{"formula": "L10 PtHg", "xc": "RPBE", "longitudinal sound velocity [km s⁻¹]": 3.11, "transverse sound velocity vt [km s⁻¹]": 1.33, "Debye temp. [K]": 168, "measured": "PtHg (phase not stated): Debye temperature 206 K (from two-phase Hg63Pt37 sample, Mössbauer recoil-free fraction)"}
{"formula": "chalcopyrite LiGaTe2", "sg": "#122", "case": "structure relaxed with r2SCAN+rVV10", "xc": "PBEsol with ACBN0's U's", "theoretical bandgap [eV]": 2.33, "measured": "band gap 2.41 eV"}
{"formula": "TlBiTe2", "sg": "#166", "case": "structure relaxed with r2SCAN+rVV10", "xc": "DD-RSH-CAM", "remark": "without spin–orbit coupling, which may invert its bands", "theoretical bandgap [eV]": 0.49}
{"formula": "B33 ZrNi", "sg": "#63", "xc": "GGA-PBEsol", "cell volume per atom [Å³ per atom]": 16.1, "measured": "volume 16.65 Å³/atom (diffraction)"}
{"formula": "Co2B", "sg": "#140", "xc": "PBE0", "Co spin moment [Bohr magnetons]": 1.64, "measured": "ordered moment 0.81 μB (single crystal, for Co, magnetometry)"}
{"formula": "BaHgS2", "sg": "#26", "case": "structure relaxed with r2SCAN+rVV10", "xc": "r²SCAN0", "theoretical minimum direct band gap [eV]": 2.85}
{"formula": "filled skutterudite CeFe4P12", "xc": "r²SCAN", "elastic stiffness coefficient c33 [GPa]": 379}
{"formula": "YAu3", "sg": "Pmmn", "xc": "revPBE", "cell volume per atom [Å³ per atom]": 20.7}
{"formula": "B1 HfC", "xc": "vdW-DF3-opt2", "cell volume per atom [Å³ per atom]": 12.4}
{"formula": "Ni", "xc": "rVV10", "longitudinal sound velocity [km s⁻¹]": 6.07, "transverse sound velocity vt [km s⁻¹]": 3.26, "Debye temp. [K]": 481, "measured": "longitudinal speed of sound 5850 m/s, or 5.85 km/s, transverse speed of sound 3.016 km/s (298 K, quasi-isotropic), Debye temperature 390 K (295 K)"}
{"formula": "ZrPt", "sg": "#63", "xc": "GGA-PBEsol", "cell volume per atom [Å³ per atom]": 18.7, "measured": "ZrPt (Pm-3m): volume 18.13 Å³/atom (diffraction)"}
{"formula": "Ca(OH)2", "sg": "P-3m1", "xc": "B3LYP", "cell volume per atom [Å³ per atom]": 11.6, "measured": "volume 10.96 Å³/atom (298 K, diffraction)"}
{"formula": "spinel FeV2O4", "xc": "revPBE+D3", "remark": "D3 may have made this false", "cell volume per atom [Å³ per atom]": 10.4, "measured": "volume 10.79 Å³/atom (diffraction)"}
{"formula": "Gd3Ga5O12", "sg": "#230", "xc": "RPBE", "elastic stiffness coefficient c33 [GPa]": 226, "elastic stiffness coefficient c44 [GPa]": 77.2, "elastic stiffness coefficient c66 [GPa]": 77.2, "measured": "C44 89.7 GPa (garnet, single crystal, 298 K)"}
{"formula": "Ca4LaO(BO3)3", "sg": "#8", "xc": "HSE06+D3", "bulk modulus [GPa]": 107}
{"formula": "rocksalt UN", "xc": "vdW-DF-cx", "cell volume per atom [Å³ per atom]": 14.1, "measured": "volume 14.62 Å³/atom (diffraction)"}